{"compound": "Y2Hf2N3", "space_group": "C2/m", "method": "HISS", "theoretical band gap [eV]": 0.00}
{"compound": "tetragonal Ti-Ru-Pt-Al compound TiRuPtAl", "space_group": "P4mm", "method": "r2SCAN+D3(BJ)", "theoretical band gap [eV]": 0.00}
{"compound": "tetragonal SrPdSb (strontium palladium antimonide)", "space_group": "I41md", "method": "TASK", "theoretical band gap [eV]": 0.00}
{"compound": "orthorhombic Lu-Zn compound LuZn2(110)", "space_group": "Imma", "system": "9.1-Å-thick slab", "method": "HISS", "theoretical band gap [eV]": 0.00}
{"compound": "hexagonal Er-Cu-Pb compound ErCuPb", "space_group": "P63mc", "method": "MS0", "theoretical band gap [eV]": 0.00}
{"compound": "cubic Rh4Mn4ZrHf3Ge4", "space_group": "P-43m", "method": "HSE", "theoretical band gap [eV]": 0.93}
{"compound": "K2Po", "space_group": "Fm-3m", "system": "(111) surface, 4.8 Å film", "method": "HSE", "theoretical band gap [eV]": 2.23}
{"compound": "monoclinic AgGeSeS2", "space_group": "C2/m", "system": "2D form, 1 layer thick", "method": "r²SCAN", "theoretical band gap [eV]": 0.00}
{"compound": "AlZn2SbO6", "space_group": "R3", "method": "r²SCAN", "theoretical band gap [eV]": 3.03}
{"compound": "Sr-Pd-Bi compound SrPd5Bi2", "system": "slab model of the (001) surface, thickness t ≈ 12 Å (ordered-cell indices), Pb substitution at the outermost Bi sites", "method": "HSE", "theoretical band gap [eV]": 0.00}
{"compound": "orthorhombic Ti2TaGe6 (titanium tantalum germanide)", "space_group": "C222", "system": "(001) surface, 13.5-Å-thick slab", "method": "HISS", "theoretical band gap [eV]": 0.00}
{"compound": "tetragonal Ag-Cu compound Ag9Cu", "space_group": "P4/m", "method": "HSE12", "theoretical band gap [eV]": 0.00}
{"compound": "monoclinic PbGe3O8", "space_group": "P2", "method": "PBEsol0", "theoretical band gap [eV]": 3.15}
{"compound": "rhombohedral Ca3N2 (calcium nitride)", "space_group": "R-3c", "system": "(10-10) surface, 5.3-Å-thick slab", "method": "r²SCAN", "remark": "doubtful: the gap is so narrow that the bands may be crossed or inverted", "theoretical band gap [eV]": 0.13, "experiment": "bulk Ca3N2 (α, anti-bixbyite, Ia-3): band gap 1.55 eV"}
{"compound": "monoclinic Sr2HfBiO6 (strontium hafnium bismuth oxide)", "space_group": "P21/c", "system": "(010) surface, 8.9-Å-thick slab", "method": "GGA-PBEsol", "remark": "doubtful: a missing or small moment may come from starting with too little spin, or none", "theoretical band gap [eV]": 0.00}
{"compound": "AlB2-type ZrB2", "method": "WC", "theoretical band gap [eV]": 0.00}
{"compound": "Cu3Sn", "space_group": "P63/mmc", "method": "BEEF-vdW", "theoretical band gap [eV]": 0.00, "experiment": "Cu3Sn (phase not stated): band gap 0 eV (a metal, no gap)"}
{"compound": "NaLiZnTe2", "space_group": "P3m1", "system": "(11-20) surface, 13.3 Å film", "method": "DFT-LDA", "theoretical band gap [eV]": 1.42}
{"compound": "monoclinic Sr2SnI6 (strontium tin iodide)", "space_group": "C2/m", "system": "2D form, 2-layer slab", "method": "HSE06+D3", "theoretical band gap [eV]": 3.12}
{"compound": "Cu8Al", "space_group": "I4/mmm", "system": "(110) surface, 10.8 Å film", "method": "HSE", "theoretical band gap [eV]": 0.00}
{"compound": "tetragonal Pb8Te (lead telluride)", "space_group": "I4/mmm", "system": "(001) surface, 5.0-Å-thick slab", "method": "HSE", "theoretical band gap [eV]": 0.00}
{"compound": "Mg2YAg", "space_group": "F-43m", "system": "(110) surface, 9.9 Å film", "method": "HSE", "theoretical band gap [eV]": 0.00}
{"compound": "Ti-Ag-Zn compound Ti4AgZn", "system": "slab model of the (110) surface, ca. 8 Å thick, outermost silver exchanged for copper", "method": "HSEsol", "theoretical band gap [eV]": 0.00}
{"compound": "orthorhombic WNiSi (tungsten nickel silicide)", "space_group": "Pnma", "system": "(001) surface, 3.5-Å-thick slab", "method": "HISS", "theoretical band gap [eV]": 0.00}
{"compound": "orthorhombic Nb-Co-Cu compound Nb2Co3Cu", "space_group": "Ama2", "method": "PBEsol+DMFT", "theoretical band gap [eV]": 0.00}
{"compound": "beta-V2Cu2O7", "space_group": "C2/c", "method": "HSEsol", "remark": "not the ground state", "theoretical band gap [eV]": 2.97, "experiment": "optical gap 1.91 eV (at 0.11 GPa, at room temperature, by optical absorption, on a single crystal)"}
{"compound": "MgCdSSe", "space_group": "P4/mmm", "system": "(110) surface, 10.9 Å film", "method": "HSE", "theoretical band gap [eV]": 0.96}
{"compound": "rhombohedral NaTbS2 (sodium terbium sulfide)", "space_group": "R-3m", "method": "HISS", "remark": "doubtful: the k-points may have missed a band edge, or a crossing of bands", "theoretical band gap [eV]": 3.51}
{"compound": "tetragonal ordered CuS0.5Te0.5", "space_group": "P4mm", "method": "r2SCAN+D3(BJ)", "theoretical band gap [eV]": 0.00}
{"compound": "monoclinic Mg2HfO4 (magnesium hafnium oxide)", "space_group": "C2/m", "system": "(100) surface, 5.3-Å-thick slab", "method": "rev-vdW-DF2", "theoretical band gap [eV]": 3.87}
{"compound": "monoclinic FeAuSb4 (iron gold antimonide)", "space_group": "P21/c", "system": "(010) surface, 9.6-Å-thick slab", "method": "HSE", "theoretical band gap [eV]": 0.00}
{"compound": "orthorhombic Nb-Rh-Au compound Nb2RhAu2", "space_group": "Immm", "method": "HSE", "theoretical band gap [eV]": 0.00}